| Crystal | Symmetry | Case | lab value | Theory | Remark | Cell volume per atom [Å^3/atom] |
|---|---|---|---|---|---|---|
| paraelectric LN | - | P = 16 GPa | LiNbO3 (R-3c) at ambient pressure: volume = 10.29 Å³/atom (diffraction) | PBE | - | 10.1 |
| α-beryllium chloride | Ibam | - | volume = 22.58 Å³/atom (diffraction) | rVV10 | - | 21.5 |
| GePb₂Si | C222 | - | - | PET-MAD-S 1.6 (machine-learned potential) | - | 25.2 |
| anti-NiAs-type niobium mononitride | - | (0001) in-plane biaxial strain of +1.6% | unstrained NbN (P63/mmc): volume = 10.55 Å³/atom (diffraction) | PBE | - | 11.0 |
| rock-salt lead(II) telluride | - | uniaxial [111] strain of +1.5% | unstrained PbTe (Fm-3m): volume = 33.90 Å³/atom (diffraction) | CHGNet 0.3.0 (machine-learned potential) | - | 35.6 |
| ThCr2Si2-type Pd₂Sb₂Sr | - | - | - | PET-OMAD-S (machine-learned potential) | - | 23.2 |
| beta-Fe2PO5 | I41/amd | at 10 GPa | Fe2PO5 (I41/amd) at ambient pressure: volume = 11.08 Å³/atom (293 K, diffraction) | r2SCAN | - | 10.6 |
| GeSi11 | R3 | - | - | r2SCAN | - | 20.3 |
| GeO₇Sc₂Si | Cm | - | - | PBEsol | - | 11.9 |
| Cd2Zn4S3Te3 | Cm | +3% biaxial strain in the (001) plane | - | Stillinger-Weber (force field) | - | 26.3 |
| CsF₄Ga | I-4m2 | - | - | PBE | - | 21.8 |
| FeIr₃ | Pm-3m | - | - | vdW-DF-cx | not the ground state | 13.6 |
| Hg₃K₂Pb₂S₈ | C2 | - | - | PBEsol | - | 28.4 |
| S₄SnTi | Cmmm | - | - | PBE | - | 22.1 |
| 10H-silicon carbide | P3m1 | uniaxial [1-100] strain of -1% | unstrained SiC (P3m1): volume = 10.34 Å³/atom (diffraction) | Tersoff (force field) | - | 9.7 |
| O₈Si₃Sn | Immm | - | - | PBE | - | 9.2 |